Calculated properties

r²SCAN predicts that Gd<sub>3</sub>SbO<sub>3</sub> (C2/m, No. 12) has a bulk modulus B<sub>0</sub> of 101 GPa. HSE06 gives Ba2NF (R-3m) a computed VBM–CBM gap of 1.91 eV. r²SCAN+rVV10 predicts that a (111) slab of C16 Zr<sub>2</sub>Ni (no spin) has a WF of 3.74 eV. RPBE predicts that a (101) slab of ZrCuGe (Pnma, No. 62) (slab: large) has a RPBE ΔE<sub>ads</sub>(*H) of -0.86 eV. r²SCAN predicts that MnRuAs (P-62m) has a mean atomic volume of 14.8 Å3/atom. When it is measured, the volume is 14.76 Å³/atom (diffraction). r²SCAN predicts that Cr<sub>2</sub>ZrO<sub>8</sub> (P-3m1, No. 164) has a mean atomic volume of 15.1 Å3/atom. r²SCAN predicts that the (01-18) surface of HgInAsSe (R3m) has a surface energy σ of 0.40 J/m². r²SCAN gives CaCe<sub>2</sub>P<sub>3</sub> (P-3m1, No. 164) a mean atomic volume of 25.2 Å3/atom.